{"formula": "CIn₂S", "sg": "P3m1", "case": "(112̄0) surface, 5.7 Å slab", "xc": "rSCAN", "computed minimum direct energy gap [eV]": 0.413}
{"formula": "CP₄Zr₄", "sg": "I4/mmm", "case": "(100) surface, 4.6 Å slab", "xc": "HSE06+D3(BJ)", "computed minimum direct energy gap [eV]": 1.161}
{"formula": "ilmenite MgO₃Sn", "case": "(112̄0) surface, 8.0 Å slab", "xc": "revPBE+D3(BJ)", "computed minimum direct energy gap [eV]": 1.286}
{"formula": "CaFCl", "sg": "P63/mmc", "case": "(11-20) surface, 9.8 Å film", "xc": "HSE06@PBE", "computed minimum direct energy gap [eV]": 6.386}
{"formula": "wurtzite InN", "case": "(112̄0) surface, 5.3 Å slab", "xc": "GGA-PBEsol", "computed minimum direct energy gap [eV]": 0.423, "experiment": "bulk InN (P63mc): band gap 0.7 eV (photoluminescence)"}
{"formula": "zinc-blende BP", "sg": "F-43m", "case": "(110) surface, 8.0 Å film", "xc": "GGA-PBE", "computed minimum direct energy gap [eV]": 1.161, "experiment": "BP (F-43m): smallest direct gap 4.25 eV (film, photo- and electroreflectance)"}
{"formula": "ZrSiC2", "sg": "P63mc", "case": "(11-20) surface, 8.4 Å film", "xc": "GGA-PBE", "computed minimum direct energy gap [eV]": 0.511}
{"formula": "B20 RuSi", "xc": "HSE", "remark": "doubtful: the step to a band edge, which was taken from another method's bands, may not hold here", "computed minimum direct energy gap [eV]": 0.755, "experiment": "band gap 0.26 eV (electrical transport)"}